First-principles data

| compound | space group | system | functional | result | experimental value |
|---|---|---|---|---|---|
| ordered CuGa₀.₅Al₀.₅O₂ | P-6m2, No. 187 | - | DFT (PBE) | lattice parameter along the a axis 2.951 Å; unit-cell parameter c 23.01 Å; mass per unit volume 5.510 g/cc; average nearest-neighbor distance 1.902 Å | - |
| α-elemental gallium | - | - | DFT (PBEsol) | lattice parameter along the a axis 4.498 Å; unit-cell parameter c 4.512 Å; mass per unit volume 5.970 g/cc; average nearest-neighbor distance 2.495 Å; min. Ga–1NN distance 2.495 Å; longest Ga bond length in the first coordination shell 2.772 Å | a = 4.521, b = 7.662, c = 4.527 Å (293 K, on the paper's own axes), density 5.91 g/cm³ (face-centred orthorhombic, 293 K) |
| Nb₅Cu₄Si₄ | I4/m, No. 87 | - | DFT (PBE) | lattice parameter along the a axis 10.23 Å; unit-cell parameter c 3.612 Å; mass per unit volume 7.296 g/cc; average nearest-neighbor distance 2.448 Å; min. Si–1NN distance 2.343 Å; longest Si bond length in the first coordination shell 2.788 Å | a = 10.191, c = 3.6 Å (diffraction) |
| VSi₅C₆ | P-4m2, No. 115 | at 10 GPa | DFT (PBEsol) | lattice parameter along the a axis 3.047 Å; unit-cell parameter c 13.01 Å; mass per unit volume 3.622 g/cc; average nearest-neighbor distance 1.863 Å; min. V–1NN distance 1.905 Å; longest V bond length in the first coordination shell 1.905 Å | - |
| BaFe₂V₂O₉ | Cmc2₁, No. 36 | - | PBE+U | lattice parameter along the a axis 24.33 Å; b 5.970 Å; unit-cell parameter c 5.832 Å | - |
| EuSnN₂ | P3m1, No. 156 | - | DFT (PBE) | lattice parameter along the a axis 3.755 Å; unit-cell parameter c 6.017 Å; mass per unit volume 6.749 g/cc; average nearest-neighbor distance 2.172 Å; min. N–1NN distance 2.056 Å; longest N bond length in the first coordination shell 2.518 Å | - |
| ordered AlP₀.₂₅As₀.₇₅ | P-4m2, No. 115 | - | DFT (PBEsol) | lattice parameter along the a axis 3.981 Å; unit-cell parameter c 11.25 Å; mass per unit volume 3.388 g/cc; average nearest-neighbor distance 2.430 Å | - |
| MgVAsO₆ | Cm, No. 8 | - | DFT (r2SCAN) | lattice parameter along the a axis 9.540 Å; b 3.597 Å; unit-cell parameter c 6.578 Å; mass per unit volume 3.723 g/cc; average nearest-neighbor distance 1.733 Å; angle between the a and c axes of the conventional cell 103.4 deg | - |